Simulation summary

Calculations on cinnabar-type CdTe with r2SCAN+rVV10 yield a volume per atom of 30.9 Å³/atom. Experimentally, CdTe (F-43m) has a volume of 34.01 Å³/atom (diffraction).
With SevenNet-0 (machine-learned potential), we obtain for Pb₂HfTiO₆ in P4mm, #99 a volume per atom of 13.9 Å³/atom.
Calculations on SiO₂ in I4₁/amd, #141 with GW (G0W0@PBE) yield a calculated electronic band gap of 8.65 eV. Measurements on SiO2 (quartz, P3121) find a band gap of 9.0 eV (approximate).
Calculations on MgCdZn₂O₄ in Cm, #8 with MACE-MPA-0 (machine-learned potential) (remark: without LO-TO splitting) yield a highest-frequency Γ mode without LO–TO splitting of 522 cm⁻¹.
Calculations on WMoS₂Se₂ in P-6m2, #187 with rev-vdW-DF2 (remark: without LO-TO splitting) yield a highest-frequency Γ mode without LO–TO splitting of 417 cm⁻¹.
Calculations on AgAsO₂ in C2, #5 (uniaxial strain ε = +1% along [001]) with PET-OMat-S (machine-learned potential) yield a ΔE vs. the undeformed cell of 0.226 meV per atom and a uniaxial stress σ (positive in tension) of 0.433 GPa.
With PET-OMAD-S (machine-learned potential), we obtain for Nb4CN2 in I4/mmm (+1.5% biaxial strain in the (001) plane) a ΔE vs. the undeformed cell of 8.892 meV per atom and a half-trace of the in-plane stress tensor (compression negative) of 7.725 GPa.
Calculations on ZnMgSeTe in P3m1, #156 with RPBE yield an average electron effective mass of 0.12 m_0.
With DFT-PBE, we obtain for RuCo₂NiSi₈ in C2/m, #12 (under biaxial strain of -0.5% in the (010) plane) a lattice parameter along the a axis of 12.79 Å, a lattice constant b of 3.844 Å, a unit-cell parameter c of 6.650 Å, a theoretical density of 5.176 g/cm³, a ⟨dNN⟩ of 2.321 Å and a shortest Ru–X distance (X in the first shell) of 2.417 Å.
With LAK, we obtain for HfWO₅ in I4mm, #107 a calculated Eg (direct) of 2.022 eV.
With DFT-PBEsol, we obtain for Al2NP in P3m1 an E_form of -0.71 eV/atom.
With WC, we obtain for PdAu in Pm-3m, #221 a density of states within about 0.2 eV of the Fermi energy of 0.636 states/eV per atom, a mean Fermi speed of 4.715 10⁵ m/s, a Hill shear modulus of 41.88 GPa, a Young's modulus (Voigt–Reuss–Hill average) of 116.8 GPa, a C11 of 194.8 GPa and a C12 of 177.4 GPa.
Calculations on FeCoMn in P3m1, #156 with PET-OMat-S (machine-learned potential) (remark: without LO-TO splitting) yield a highest-frequency Γ mode without LO–TO splitting of 286 cm⁻¹.
Calculations on fluorite-type AuIn₂ with DFT-PBE yield a volume per atom of 24.7 Å³/atom. Experimentally, AuIn2 (Fm-3m) has a volume of 22.91 Å³/atom (diffraction).
Calculations on Al5GaAs6 in P31m with DFT (r2SCAN) yield a calculated electronic band gap of 1.70 eV.
Calculations on beta-VSO₅ with PBE+U yield a lattice parameter along the a axis of 7.251 Å, a lattice constant b of 6.395 Å and a unit-cell parameter c of 7.471 Å. In experiments on it, a = 7.376, b = 6.269, c = 7.082 Å (292 K, diffraction, on the paper's own axes).
With DFT-PBEsol, we obtain for Hg₂SnS₃ in P-3m1, #164 a theoretical density of 8.064 g/cm³, a ⟨dNN⟩ of 2.752 Å, a lattice parameter along the a axis of 3.935 Å, a unit-cell parameter c of 9.459 Å and a Hg-site bond length averaged over the 6 nearest neighbours of 2.760 Å.
Calculations on Hg₂Zn₂S₃Se in Pm, #6 with PBE+D3 yield a volume per atom of 23.4 Å³/atom.
With DFT-PBEsol, we obtain for ZrSiO₄ in P2₁/c, #14 (lattice parameters set to GeSiO₄ values) (remark: without LO-TO splitting) a highest-frequency Γ mode without LO–TO splitting of 1030 cm⁻¹. In experiments on unstrained ZrSiO4 (zircon, tetragonal, I41/amd), the highest zone-centre phonon is 1008 cm⁻¹ (Raman spectroscopy).
Calculations on MgCdZn₂S₄ in P3m1, #156 with DFT-PBEsol yield a directional harmonic mean hole mass ⟨1/mh*⟩⁻¹ of 0.477 m_0.
With DFT (LDA), we obtain for cubic PbTiO3 in Pm-3m a Poisson's ratio (Voigt–Reuss–Hill average) of 0.281, a polycrystalline longitudinal sound velocity of 6.352 km/s, a transverse acoustic velocity vT in polycrystalline form of 3.506 km/s and an elastic-constant Debye temperature TD of 511.4 K. As measured, PbTiO3 (phase not stated) has a Poisson's ratio of 0.2 (approximate, ceramic with PbTiO3 main phase). As measured, PbTiO3 (P4mm) has a Debye temperature of 337 K (polycrystal, calorimetric, specific heat).
Calculations on GeSb₂S₂Te₂ in Imm2, #44 with DFT-PBEsol yield a volume per atom of 27.3 Å³/atom.
Calculations on Cu4S2SeTe in R3m with DFT-PBEsol yield an E_form of -0.01 eV/atom.
Calculations on PbAs2S4 in Pnma (+0.75% biaxial strain in the (010) plane) with PET-OMat-S (machine-learned potential) yield a volume per atom of 24.1 Å³/atom. When unstrained PbAs2S4 (Pnma) is measured, the volume is 23.16 Å³/atom (diffraction).
Calculations on Rb4Cr5O12 in P1 with DFT (r2SCAN) yield a magnetization M of 0.48 μB per atom.
Calculations on Pt5InP in P4/mmm (+1% biaxial strain in the (110) plane) with SCAN yield a density of states within about 0.2 eV of the Fermi energy of 0.213 states/eV per atom.
Calculations on Ga3AlSb4 in R3m with DFT (LDA) yield a volume per atom of 28.1 Å³/atom.
With DFT-PBEsol, we obtain for Hf4ZrN5 in R-3m (at 6 GPa) a density of states within about 0.2 eV of the Fermi energy of 0.295 states/eV per atom.
With DFT-PBEsol, we obtain for CdGeP2 in R3m (at 12 GPa) a lattice parameter along the a axis of 3.807 Å, a unit-cell parameter c of 19.02 Å, a theoretical density of 5.154 g/cm³, a ⟨dNN⟩ of 2.277 Å and a first-shell ⟨d⟩ at the P site of 2.340 Å. As measured, CdGeP2 (chalcopyrite, I-42d) at ambient pressure has a density of 4.48 g/cm³.
Calculations on TaNb₅As₂P₄ in Imm2, #44 (uniaxial strain ε = +1% along [001]) with DFT-PBEsol yield a lattice parameter along the a axis of 3.332 Å, a lattice constant b of 3.361 Å, a unit-cell parameter c of 34.58 Å, a theoretical density of 7.885 g/cm³, a ⟨dNN⟩ of 2.534 Å and a shortest Ta–X distance (X in the first shell) of 2.526 Å.
Calculations on MnPtGeSi in P2₁, #4 with DFT-PBEsol yield a volume per atom of 13.7 Å³/atom.
Calculations on WNb₂C₃ in P-3m1, #164 (under 10 GPa pressure) with DFT-PBEsol yield a density of states within about 0.2 eV of the Fermi energy of 0.393 states/eV per atom.